First-principles data

## copper iodide [P-3m1, No. 164]
HSE06+D3 results
calculated band gap: 2.96 eV
lab value: CuI (sphalerite, F-43m): band gap 2.95 eV (298 K, direct)

## UO3 [Pm-3m]
HSE results
calculated band gap: 3.24 eV
lab value: band gap 2.17 eV (experimental value quoted from Idriss)

## 1T-Sc2CCl2 [P-3m1]
r²SCAN results
calculated band gap: 1.15 eV

## TlAlS2 (thallium aluminum sulfide) [C2/m, No. 12]
HSE results
calculated band gap: 3.31 eV

## LuPtTe (lutetium platinum telluride) [P4/nmm, No. 129]
r²SCAN+rVV10 results
calculated band gap: 0.00 eV

## K3GaV2O8 [P-3m1]
HSE results
calculated band gap: 4.97 eV

## V2MoO8 (vanadium molybdenum oxide) [Pmn21, No. 31]
HSE results
calculated band gap: 2.61 eV

## dicesium disulfide [Immm, No. 71]
r²SCAN results
calculated band gap: 2.01 eV

## lutetium tantalate [I41/a, No. 88]
HSE results
calculated band gap: 6.03 eV

## BaCuN (barium copper nitride) [C2/c, No. 15]
HSE results
calculated band gap: 0.53 eV

## LiCu3TiSe4 [P-43m]
r²SCAN results
calculated band gap: 1.47 eV
lab value: band gap 1.86 eV (powder, diffuse reflectance)

## Ba2GaSbO6 [Fm-3m, No. 225]
HSE results
calculated band gap: 2.10 eV

## delafossite CuInO2 [R-3m]
HSE results
calculated band gap: 1.72 eV

## LiZn2InO4 (lithium zinc indium oxide) [I-4, No. 82]
HSE results
calculated band gap: 2.70 eV

## beta-Ti6Sn5
GGA-PBEsol results
calculated band gap: 0.00 eV
lab value: band gap 0 eV (a metal, no gap)

## beta-lead dioxide
HSE results
calculated band gap: 0.00 eV
lab value: optical gap 1.7 eV (β)

## 2H-YCuO2
r²SCAN+rVV10 results
calculated band gap: 2.95 eV
lab value: YCuO2 (phase not stated): optical gap 3.5 eV

## elpasolite Cs2KInF6 [Fm-3m]
HSE results
calculated band gap: 7.82 eV

## half-Heusler TaIrGe
HSE results
calculated band gap: 1.61 eV
lab value: band gap 1.64 eV (cubic half-Heusler (LiAlSi-type), ceramic, 300 K, UV-vis diffuse reflectance)

## lithium aluminum disulfide [F-43m, No. 216]
r²SCAN results
calculated band gap: 0.69 eV

## germanium disulfide [P42/nmc, No. 137]
r²SCAN+D4 results
calculated band gap: 1.54 eV
lab value: GeS2 (phase not stated): band gap 3.4 eV

## magnesium boron nitride [P63/m, No. 176]
HSE results
calculated band gap: 3.23 eV

## CsRbH2 (cesium rubidium hydride) [P4/mmm, No. 123]
HSE results
calculated band gap: 3.49 eV

## CsCl-type LiPd
r²SCAN+rVV10 results
calculated band gap: 0.00 eV